Fe2RuNi2Cu (space group C2, #5), UUD spin structure / HSEsol (remark: doubtful: the run may have ended in a false, metastable or unconverged electronic or spin state) / energy referenced to the calculation started from parallel spins 87.19 meV per Fe atom
Au3Ni4In2 (space group C2/m), +1% biaxial strain in the (001) plane / PET-OMAD-S (machine-learned potential) / atomic volume 14.6 Å3/atom
PbSnSTe (space group R3m, #160) / r2SCAN / theoretical energy gap 0.35 eV
CdSnP2 chalcopyrite, (001) in-plane biaxial strain of +3%, no out-of-plane cell relaxation / r2SCAN / strain energy Es 18.54 meV/atom / mean in-plane stress (negative in compression) 3.762 GPa
ZrTi2SnS8 (space group P3m1) / SCAN0 / theoretical lowest direct bandgap 2.276 eV
monoclinic ZrO2, +6.75% shear, axes [100] and [010] / MN15 / theoretical energy gap 7.01 eV; vs observed: unstrained ZrO2 (P21/c): band gap 5.5 eV
hexagonal WO3 (space group P6/mmm, #191), (11-20) biaxial strain, ε = +2% / r2SCAN / theoretical energy gap 0.85 eV; vs observed: WO3 (P6/mmm): band gap 2.81 eV (nanostructure, UV-vis diffuse reflectance)
scotlandite (PbSO3), +3.6% shear, axes [010] and [100] / HSE06@PBE / theoretical lowest direct bandgap 4.353 eV